Formula, Symmetry, System, Functional, Remark, Result, expt.
ordered Na0.5Li1.5BF5, C2/m, "biaxial ε_∥ = -0.5%, (001) plane", PET-OMat-S (machine-learned potential), -, lowest optical phonon at the zone centre (negative if imaginary) -111.1 cm⁻¹, -
L12 NbZn3, Pm-3m, -, SCAN, -, volume 14.6 Å³ per atom, volume 15.22 Å³/atom (diffraction)
FrKAg2Te2, P-3m1, -, PET-MAD-S 1.6 (machine-learned potential), -, bulk modulus 24 GPa, -
K2Li2TiSe4, C2/m, -, PET-OMat-S (machine-learned potential), without LO-TO splitting, top optical phonon 423 cm⁻¹, -
ScSb, P63/mmc, at 2 GPa, hybrid DFT (HSE06), -, volume 25.1 Å³ per atom, ScSb (Fm-3m) at ambient pressure: volume 25.05 Å³/atom (diffraction)
Li2SOH2, Pmn21, -, DFT (PBEsol), -, static permittivity 7.5, -
K2S, Fm-3m, -, PET-OMAD-S (machine-learned potential), -, shear modulus (Hill average) 10.64 GPa; Young's modulus (Hill average) 26.96 GPa; elastic constant C11 35.65 GPa; elastic constant C12 11.15 GPa; elastic constant C44 9.68 GPa; Poisson's ratio (Hill average) 0.267, -
Sn2Bi2STe4, R3m, -, r2SCAN+rVV10, -, density 6.825 g/cm³; mean distance to the nearest neighbour 2.976 Å; lattice constant a 4.312 Å; lattice constant c 54.29 Å; mean distance from the Sn site to its 3 nearest neighbours 2.844 Å, -
In4N2PSb, Cm, -, SevenNet-l3i5 (machine-learned potential), -, elastic Debye temperature 208.0 K, -
TiVRhGa, F-43m, -, HISS, -, computed band gap 1.09 eV, -
Sn3ZnSe4, Amm2, -, DFT (PBEsol), -, energy of formation -0.40 eV per atom, -
ordered WNbS2Te1.5Se0.5, Pm, -, hybrid DFT (HSE06), doubtful: it includes the strain energy of another functional's geometry, energy of mixing from WNbS2Se2 and WNbS2Te2 in the R3m structure -5.906 meV/atom, -
Zn2SiO4-III, Pnma, -0.5% biaxial strain in the (010) plane, r2SCAN+D3(BJ)-ATM, -, computed smallest direct gap 3.378 eV, "unstrained Zn2SiO4 (willemite, R-3): band gap 5.4 eV"
Cs2K2ZnP2, R-3m, "biaxial ε_∥ = +1.5%, (11-20) plane", WC, -, computed band gap 1.00 eV, -
ordered CdS0.6Te0.4, I-4m2, -, PET-MAD-S 1.6 (machine-learned potential), -, volume 28.9 Å³ per atom, -
HfW, Fd-3m, -, r2SCAN+SOC, -, computed band gap 0.00 eV, -
CaLaRhNi, Amm2, -, WC, doubtful: it includes the strain energy of another functional's geometry, energy of formation -0.37 eV per atom, -
Ir2ZnSi, P4/mmm, -, DFT (PBEsol), -, "elastic constant C33 272.0 GPa; elastic constant C44 92.76 GPa; Drude plasma energy (mean over directions) 5.917 eV; Drude plasma energy (in the basal plane) 5.775 eV; Drude plasma energy (along c) 6.189 eV; resistivity times mean free path, ρλ (mean over directions) 11.42 10⁻¹⁶ Ω m²", -
NaLiCdO2, C2/m, -, DFT (PBEsol), -, computed band gap 1.06 eV, -
IrN2, P21/c, +1.5% [100] uniaxial strain, hybrid DFT (HSE06), -, computed band gap 1.19 eV, -
AuGaS2, P42/m, -, DFT (PBEsol), -, volume 27.5 Å³ per atom, -
ordered Mg0.25Cd0.5Zn0.25Se, Pmm2, -, DD-r2SCANH, -, computed smallest direct gap 2.656 eV, -
ordered GeAl0.5Ga1.5O4, P1, -, hybrid DFT (HSE06), doubtful: it includes the strain energy of another functional's geometry, energy of mixing from GeGa2O4 and GeAl2O4 in the Ama2 structure 1.313 meV/atom, -
ZrTi2CuGa2, I4/mmm, -, hybrid DFT (HSE06), -, volume 16.1 Å³ per atom, -